DFT results

At the DFT (r2SCAN) level, Na₆AgCl₈ (Fm-3m) shows a highest magnetic moment on any atom of 0.37 μB, a magnetic polarization J of 0.03 T, a magnitude of the spin polarisation P at the Fermi energy of 100 % and an energy gain of the FM state over the most stable alternative spin configuration of 12.8 meV per magnetic atom.
According to DFT (r2SCAN), SrMo6Se2S6 (R-3) (remark: the magnetic order is undecided) has a highest magnetic moment on any atom of 0.15 μB, a magnetic polarization J of 0.07 T, a magnitude of the spin polarisation P at the Fermi energy of 1 % and an energy gain of the FM state over the most stable alternative spin configuration of 4.1 meV per magnetic atom.
According to r2SCAN+U, RuV₃O₈ (C2/m) has a highest magnetic moment on any atom of 1.06 μB, a magnetic polarization J of 0.48 T and an energy gain of the FM state over the most stable alternative spin configuration of 2 meV per magnetic atom.
According to DFT (r2SCAN), YHf₄TaGa₄ (Pm) has a highest magnetic moment on any atom of 0.22 μB, a magnetic polarization J of 0.08 T, a magnitude of the spin polarisation P at the Fermi energy of 12 % and an energy gain of the FM state over the most stable alternative spin configuration of 5 meV per magnetic atom.
According to r2SCAN+U, pyroxmangite (manganese(II) metasilicate) (P-1) (remark: the magnetic order is undecided) has a highest magnetic moment on any atom of 4.25 μB, a magnetic polarization J of 0.43 T and an energy gain of the FM state over the most stable alternative spin configuration of -5 meV per magnetic atom.
According to r2SCAN+U, Na2AgFe3O6 (R-3m) (remark: the magnetic order is undecided) has a highest magnetic moment on any atom of 4.03 μB, a magnetic polarization J of 0.00 T and an energy gain of the FM state over the most stable alternative spin configuration of -2 meV per magnetic atom.
At the DFT (r2SCAN) level, MnRhBe₂ (Fm-3m) shows a highest magnetic moment on any atom of 3.31 μB, a magnetic polarization J of 0.92 T, a magnitude of the spin polarisation P at the Fermi energy of 48 % and an energy gain of the FM state over the most stable alternative spin configuration of 49 meV per magnetic atom.
According to DFT (r2SCAN), CuFe3TiS4 (P-43m) has a highest magnetic moment on any atom of 2.98 μB, a magnetic polarization J of 0.66 T and an energy gain of the FM state over the most stable alternative spin configuration of 6.5 meV per magnetic atom.
According to hybrid DFT (HSE06), Ra₂PdTeO₆ (Fm-3m) has a highest magnetic moment on any atom of 1.34 μB, a magnetic polarization J of 0.00 T and an energy gain of the FM state over the most stable alternative spin configuration of -104 meV per magnetic atom.
At the DFT (r2SCAN) level, Fe₃Cr₈S₁₆ (P-4m2) shows a highest magnetic moment on any atom of 3.48 μB, a magnetic polarization J of 0.43 T and an energy gain of the FM state over the most stable alternative spin configuration of -111 meV per magnetic atom.
According to DFT (r2SCAN), post-perovskite calcium ruthenium trioxide has a highest magnetic moment on any atom of 1.05 μB, a magnetic polarization J of 0.00 T and an energy gain of the FM state over the most stable alternative spin configuration of -81 meV per magnetic atom.
According to DFT (r2SCAN), NiCrSe2 (R3m) has a highest magnetic moment on any atom of 3.01 μB, a magnetic polarization J of 0.36 T, a magnitude of the spin polarisation P at the Fermi energy of 56 % and an energy gain of the FM state over the most stable alternative spin configuration of 18 meV per magnetic atom.
According to DFT (PBE), NaBiMn2O6 (Ima2) has a highest magnetic moment on any atom of 2.12 μB, a magnetic polarization J of 0.00 T, a magnitude of the spin polarisation P at the Fermi energy of 0.0 % and an energy gain of the FM state over the most stable alternative spin configuration of -6.8 meV per magnetic atom.
According to r2SCAN+rVV10, RbMnFeSe₃ (Ama2) has a highest magnetic moment on any atom of 3.85 μB, a magnetic polarization J of 0.00 T and an energy gain of the FM state over the most stable alternative spin configuration of -384 meV per magnetic atom.
At the DFT (r2SCAN) level, Ba2Zr3Ti2O9 (P4/mmm) shows a highest magnetic moment on any atom of 0.52 μB, a magnetic polarization J of 0.00 T and a magnitude of the spin polarisation P at the Fermi energy of 0.0 %.
At the DFT (r2SCAN) level, Mn4Ni4SnAs3 (P-43m) shows a highest magnetic moment on any atom of 3.77 μB, a magnetic polarization J of 0.98 T, a magnitude of the spin polarisation P at the Fermi energy of 53 % and an energy gain of the FM state over the most stable alternative spin configuration of 144 meV per magnetic atom.
According to r2SCAN+U, Ba₂NiTaO₆ (Fm-3m) (remark: the magnetic order is undecided) has a highest magnetic moment on any atom of 1.41 μB, a magnetic polarization J of 0.09 T, a magnitude of the spin polarisation P at the Fermi energy of 100 % and an energy gain of the FM state over the most stable alternative spin configuration of 3 meV per magnetic atom.
According to r2SCAN+U+rVV10, CsBaCrF5 (I4/mmm) has a highest magnetic moment on any atom of 2.85 μB, a magnetic polarization J of 0.00 T and an energy gain of the FM state over the most stable alternative spin configuration of -86.9 meV per magnetic atom.
According to r2SCAN+U, LiCoPO₄ (lithium cobalt(II) phosphate) (Pc) has a highest magnetic moment on any atom of 2.53 μB, a magnetic polarization J of 0.00 T and an energy gain of the FM state over the most stable alternative spin configuration of -2 meV per magnetic atom. Experiment gives LiCoPO4 (olivine, orthorhombic, Pnma) an ordered moment of 3.54 μB (single crystal, for Co, 2 K, single-crystal neutron diffraction) and a saturation moment per atom of 0.5143 μB (along b, pulsed-field magnetization).
At the DFT (r2SCAN) level, Ti₄IrPtB₂ (I4/mcm) shows a highest magnetic moment on any atom of 0.14 μB, a magnetic polarization J of 0.10 T, a magnitude of the spin polarisation P at the Fermi energy of 0.0 % and an energy gain of the FM state over the most stable alternative spin configuration of 5.7 meV per magnetic atom.
According to DFT (r2SCAN), CoPd2Se2 (Ibam) has a highest magnetic moment on any atom of 1.02 μB, a magnetic polarization J of 0.00 T, a magnitude of the spin polarisation P at the Fermi energy of 0.0 % and an energy gain of the FM state over the most stable alternative spin configuration of -17 meV per magnetic atom.
At the DFT (r2SCAN) level, ThCr2Si2-type SrCo₂P₂ (remark: the magnetic order is undecided) shows a highest magnetic moment on any atom of 0.57 μB, a magnetic polarization J of 0.16 T, a magnitude of the spin polarisation P at the Fermi energy of 29 % and an energy gain of the FM state over the most stable alternative spin configuration of 3 meV per magnetic atom.
According to DFT (r2SCAN), Zr2V3Ga (P63/mmc) has a highest magnetic moment on any atom of 1.42 μB and a magnitude of the spin polarisation P at the Fermi energy of 0.0 %.
According to r2SCAN+rVV10, AgTcCl₆ (C2) has a highest magnetic moment on any atom of 1.69 μB, a magnetic polarization J of 0.13 T, a magnitude of the spin polarisation P at the Fermi energy of 97 % and an energy gain of the FM state over the most stable alternative spin configuration of 38.2 meV per magnetic atom.
According to r2SCAN+U, WF₄ (tungsten(IV) fluoride) (I4/mmm) has a highest magnetic moment on any atom of 0.87 μB, a magnetic polarization J of 0.00 T and an energy gain of the FM state over the most stable alternative spin configuration of -43 meV per magnetic atom.
At the DFT (r2SCAN) level, CoPtH₂ (R-3m) shows a highest magnetic moment on any atom of 1.50 μB, a magnetic polarization J of 0.00 T, a magnitude of the spin polarisation P at the Fermi energy of 0.0 % and an energy gain of the FM state over the most stable alternative spin configuration of -262 meV per magnetic atom.
According to DFT (r2SCAN), LaRh₂Te₂ (I4/mmm) has a highest magnetic moment on any atom of 0.52 μB, a magnetic polarization J of 0.00 T, a magnitude of the spin polarisation P at the Fermi energy of 0.0 % and an energy gain of the FM state over the most stable alternative spin configuration of -11.5 meV per magnetic atom.
According to DFT (PBE), TiFe2Co (F-43m) has a highest magnetic moment on any atom of 2.66 μB, a magnetic polarization J of 1.16 T, a magnitude of the spin polarisation P at the Fermi energy of 28 % and an energy gain of the FM state over the most stable alternative spin configuration of 129 meV per magnetic atom.
According to r2SCAN+U, RbNiF₄ (Pmma) has a highest magnetic moment on any atom of 0.89 μB, a magnetic polarization J of 0.00 T and an energy gain of the FM state over the most stable alternative spin configuration of -20 meV per magnetic atom.
At the DFT (r2SCAN) level, MnFeCl₄ (P2₁2₁2) shows a highest magnetic moment on any atom of 4.40 μB, a magnetic polarization J of 0.00 T and an energy gain of the FM state over the most stable alternative spin configuration of -56 meV per magnetic atom.
At the r2SCAN+U level, LiFeCrO₄ (Pmn2₁) shows a highest magnetic moment on any atom of 3.83 μB, a magnetic polarization J of 0.00 T, a magnitude of the spin polarisation P at the Fermi energy of 0.0 % and an energy gain of the FM state over the most stable alternative spin configuration of -71 meV per magnetic atom.
According to r2SCAN+U, V₅OF₈ (Immm) (remark: the magnetic order is undecided) has a highest magnetic moment on any atom of 2.28 μB, a magnetic polarization J of 0.20 T and an energy gain of the FM state over the most stable alternative spin configuration of -69 meV per magnetic atom.